Computed values

formula & symmetry & system & lab value & functional & remark & ω_max(Γ) [cm⁻¹] \\
\hline
Fe1 Ga1 O6 P2 & R3m & - & - & MACE-MPA-0 (machine-learned potential) & without LO-TO splitting & 791 \\
Ga1 La1 Se3 & Imma & - & - & PET-OMAD-S (machine-learned potential) & without LO-TO splitting & 213 \\
Ag1 Al2 Ti1 & P4/mmm & - & - & PET-OMat-S (machine-learned potential) & without LO-TO splitting & 315 \\
GaAl3N4 & P-43m & +5.4% shear strain between [001] and [110] & - & DFT (LDA) & without LO-TO splitting & 730 \\
Hf1 Lu1 & P-6m2 & - & - & DFT-PBEsol & without LO-TO splitting & 123 \\
ZrVSi4 & P2 & - & - & MACE-MPA-0 (machine-learned potential) & without LO-TO splitting & 397 \\
InGa2AlO6 & R3 & - & - & DFT-PBEsol & without LO-TO splitting & 662 \\
Al2 Cu1 Li1 & P-3m1 & - & - & PET-MAD-S 1.6 (machine-learned potential) & without LO-TO splitting & 434 \\
Li2AgBi & Cmcm & - & - & PBEsol+D3 & without LO-TO splitting & 423 \\
Ga3 In1 Sb4 & Cm & - & - & MACE-MPA-0 (machine-learned potential) & without LO-TO splitting & 199 \\
Hf1 Se2 & - & sheet, lattice fixed to that of HfS2 & - & DFT-PBEsol & without LO-TO splitting & 239 \\
alpha-NiS & P63/mmc & -2.4% biaxial strain in the (0001) plane & unstrained NiS (R3m): highest zone-centre phonon = 370 cm⁻¹ (Raman) & PET-OMat-S (machine-learned potential) & without LO-TO splitting & 281 \\
GdGa3O6 & Cm & - & - & MACE-MPA-0 (machine-learned potential) & without LO-TO splitting & 678 \\
MoSi2-type Hf2Cu & I4/mmm & uniaxial strain ε = +2.4% along [001] & - & DFT-PBEsol & without LO-TO splitting & 157 \\
FeAl & Pm-3m & +1% uniaxial strain along [001] & - & MACE-MPA-0 (machine-learned potential) & without LO-TO splitting & 294 \\
wurtzite CdO & P63mc & - & CdO (rocksalt, Fm-3m): highest zone-centre phonon = 262 cm⁻¹ (infrared measurements) & PET-OMat-S (machine-learned potential) & without LO-TO splitting & 427 \\
Cd3 Hg3 S5 Se1 & P3m1 & - & - & Stillinger-Weber (force field) & without LO-TO splitting & 374 \\
Al2 P1 Sb1 & R3m & - & - & DFT-PBE & without LO-TO splitting & 409 \\
Al1 In1 Sb2 & P3m1 & lattice fixed to that of GaAlSb2 & - & DFT (LDA) & without LO-TO splitting & 348 \\
GeSi6C7 & I-4m2 & - & - & PET-OMat-S (machine-learned potential) & without LO-TO splitting & 917 \\
cuprite Cu2O & - & uniaxial strain ε = +3% along [111] & unstrained Cu2O (cuprite, Pn-3m): highest zone-centre phonon = 605 cm⁻¹ (single crystal, infrared reflectance with Kramers-Kronig transformation) & rigid-ion Morse (force field) & without LO-TO splitting & 702 \\
Al3 As2 P1 & Cmc21 & - & - & PET-OMat-S (machine-learned potential) & without LO-TO splitting & 415 \\
Hf1 Nb3 & P-6m2 & - & - & PET-OMAD-S (machine-learned potential) & without LO-TO splitting & 216 \\
SnSi4C5 & P3m1 & - & - & DFT-r2SCAN & without LO-TO splitting & 937 \\
B1 K1 Li2 N2 & I4/mmm & - & - & DFT (LDA) & without LO-TO splitting & 1715 \\
O5 Si1 W1 & Pm & - & - & PET-OMAD-S (machine-learned potential) & without LO-TO splitting & 1000 \\
Cd3 Ta1 & Pm-3m & - & - & SevenNet-0 (machine-learned potential) & without LO-TO splitting & 147 \\
cubic WO3 & - & (110) in-plane biaxial strain of +1.6% & - & PBE+rVV10L & without LO-TO splitting & 574 \\
O1 Te2 Y2 & P-6m2 & - & - & MACE-MPA-0 (machine-learned potential) & without LO-TO splitting & 278 \\
Co1 Mo1 Ni1 Ti1 & F-43m & - & - & DFT-PBE & without LO-TO splitting & 230 \\
YPbPI2 & P-6m2 & at 2 GPa & - & PET-OMAD-S+D3(BJ) (machine-learned potential) & without LO-TO splitting & 397 \\
C2 Ge1 Pb2 & R3m & - & - & PET-OMAD-S (machine-learned potential) & without LO-TO splitting & 707 \\